DFT results

vanadium platinum telluride VPtTe$_4$ (space group P2/m) / PBE+D3(BJ) / formation energy -0.3 eV/atom
AlGaSe3 (space group R32) / MACE-MPA-0 (machine-learned potential) / shear modulus (Hill average) 23.01 GPa / Young's modulus (Hill average) 61.91 GPa / elastic constant C11 106.2 GPa / elastic constant C12 59.47 GPa / elastic constant C13 38.50 GPa / elastic constant C33 115.0 GPa
hafnium molybdenum nitride HfMoN$_2$ (space group P$\bar{6}$m2) / SCAN / volume 11 Å³/atom
Cr$_6$Ir$_7$In$_8$Al$_8$ intermetallic (space group Fmm2) / GGA-PBE / formation energy -0.2 eV/atom
ZrNBr, sheet, on the lattice of ZrNCl / HSE06@PBE / theoretical smallest direct gap 3.360 eV
Ti2Ru4PtAl3 (space group R3m), +3% uniaxial strain along [0001], other dimensions held / LDA / density of states within about 0.2 eV of the Fermi level 0.357 states/eV per atom / energy relative to the unstrained cell 13.73 meV/atom / uniaxial stress, positive in tension 10.41 GPa
CoNi4Si10 (space group R-3m), -1% uniaxial strain along [0001] / GGA-PBE / mean transverse strain 0.250 %
Ge3Si (space group P3m1), -0.75% biaxial strain in the (0001) plane / r²SCAN / volume 22 Å³/atom
sodium bismuth lead oxide NaBiPb$_2$O$_6$ (space group P4mm) / r²SCAN / volume 16 Å³/atom
HZO (HfZrO$_4$) (space group P$\bar{4}$m2), +2.4% biaxial strain in the (001) plane / MACE-MPA-0+D3(BJ) (machine-learned potential) / lowest optical phonon at the zone centre (negative if imaginary) -55.89 cm⁻¹
SnZrS$_2$Se$_2$, 2D sheet / r²SCAN (remark: doubtful) / work function 6.2 eV
indium vanadium carbide InVC$_2$ (space group P3m1), -1% uniaxial strain along [0001] / GGA-PBE / lattice constant a 3.515 Å / lattice constant c 10.44 Å / density 5.645 g/cm³ / mean distance to the nearest neighbour 1.995 Å / shortest distance from C to its first shell of neighbours 1.829 Å / longest distance from C to its first shell of neighbours 2.212 Å
lead iron vanadium oxide PbFeVO$_5$ (space group C2/m) / PBE+U / largest spin moment on one atom 4.250 μB
wurtzite AlN (space group P63mc) / WC / theoretical smallest direct gap 4.190 eV; vs experimental value: band gap = 6.2 eV (2H, 300 K)
GeW2 (space group I4/mmm) / GGA-PBE / volume 16 Å³/atom
scandium gallium aluminum oxide ScGa$_2$AlO$_6$ (space group R3), -1.5% biaxial strain in the (0001) plane / LDA / mean electron effective mass 0.41 m_e
δ-Al$_3$Ni$_2$ / GGA-PBEsol / density of states within about 0.2 eV of the Fermi level 0.269 states/eV per atom
AlB3N2P2 (space group P3m1) / SevenNet-0 (machine-learned potential) / lowest optical phonon at the zone centre (negative if imaginary) 115.6 cm⁻¹
In$_2$B$_3$N$_3$P$_2$ (space group Cm), at 5 GPa / r²SCAN / hole mass (harmonic mean over directions) 0.642 m_e
arsenic (As), 2D sheet, -2% biaxial strain in its plane / GGA-PBEsol / electron affinity 4.0 eV
NaAuTe (space group P63/mmc) / r²SCAN / volume 27 Å³/atom; vs experimental value: volume = 25.54 Å³/atom (diffraction)
hafnium tantalum carbide Hf$_2$TaC$_3$ (space group P$\bar{3}$m1) / GGA-PBE / density of states within about 0.2 eV of the Fermi level 0.228 states/eV per atom
calcium lead ruthenium oxide CaPbRu$_2$O$_6$ (space group Imm2) / MACE-MPA-0 (machine-learned potential) / bulk modulus 157 GPa
tungsten vanadium silicide W$_2$VSi$_3$ (space group Cm) / GGA-PBEsol / density of states within about 0.2 eV of the Fermi level 0.523 states/eV per atom
rubidium graphite (RbC$_8$) (space group P6/mmm), +2% biaxial strain in the (0001) plane, other dimensions held / GGA-PBEsol / density of states within about 0.2 eV of the Fermi level 0.235 states/eV per atom / mean in-plane stress, positive in tension 12.36 GPa
CSi$_3$ (space group P3m1), -1% biaxial strain in the (0001) plane / r²SCAN / strain normal to the (0001) plane 0.424 %
molybdenum vanadium nitride MoVN$_2$ (space group Pmm2) / r²SCAN / volume 9 Å³/atom
Cu$_5$NiSn$_2$ intermetallic (space group Amm2), -3% biaxial strain in the (010) plane, other dimensions held / r²SCAN / mean distance to the nearest neighbour 2.543 Å / shortest distance from Cu to its first shell of neighbours 2.510 Å / longest distance from Cu to its first shell of neighbours 2.876 Å
tiemannite (mercury selenide) / GGA-PBE / shear modulus (Hill average) 13.79 GPa / Young's modulus (Hill average) 37.37 GPa / elastic constant C11 52.88 GPa / elastic constant C12 38.21 GPa / elastic constant C44 21.00 GPa / Poisson's ratio (Hill average) 0.355; vs experimental value: shear modulus = 14.8 GPa (isotropic average of measured elastic constants), C11 = 62.2 GPa (ultrasonic wave velocities), C12 = 51.05 GPa (0 K, 10 MHz ultrasonic pulse-echo), C44 = 22 GPa (cubic), Poisson's ratio = 0.361 (isotropic average of measured elastic constants)
WMoS2Se2, sheet / GGA-PBE / theoretical smallest direct gap 1.474 eV
In3P2As (space group C222), +1% uniaxial strain along [010] / GGA-PBE / volume 28 Å³/atom
titanium vanadium oxide Ti$_3$VO$_8$ (space group Cm) / r²SCAN / formation energy -3.2 eV/atom